First-principles data

Formula & Space group & System & Functional & V/N [Å³/atom] & observed \\
\hline
MgHgF$_3$ & Pm-3m & - & WC & 12.6 & - \\
YLuF$_6$ & P2/m & - & GGA-PBE & 14.7 & - \\
Ni5Li4Ga & P4/m & - & GGA-PBE & 11.4 & - \\
3R-CuInO$_2$ & - & ε$_{biax}$ = +1.5% in the (11-20) plane & PET-OMAD-S (machine-learned potential) & 13.8 & unstrained CuInO2 (R-3m): volume = 13.60 Å³/atom (diffraction) \\
calcite-type ScBO$_3$ & - & ε$_{biax}$ = +2% in the (11-20) plane & GGA-PBE & 10.6 & unstrained ScBO3 (R-3c): volume = 9.93 Å³/atom (diffraction) \\
TiSnS$_4$ & P2/m & - & r2SCAN+rVV10 & 21.4 & - \\
monoclinic ZrO$_2$ & - & - & SevenNet-0 (machine-learned potential) & 12.2 & volume = 11.73 Å³/atom (298 K, diffraction) \\
Au$_3$Cu$_3$Sn$_2$ & Amm2 & - & r2SCAN+D3(BJ) & 16.7 & - \\
Mo$_2$AsP & P-6m2 & - & MACE-MPA-0 (machine-learned potential) & 14.9 & - \\
WMoS$_2$Te$_2$ & P-6m2 & - & PET-OMAD-S+D3(BJ) (machine-learned potential) & 19.3 & - \\
monoclinic NiP$_2$ & - & ε$_{biax}$ = +0.8% in the (100) plane & MACE-MPA-0+D3(BJ) (machine-learned potential) & 14.3 & unstrained NiP2 (C2/c): volume = 14.59 Å³/atom (diffraction) \\
Ti$_2$HfCN$_2$ & P3m1 & ε$_{biax}$ = -1% in the (0001) plane & vdW-DF2 & 11.1 & - \\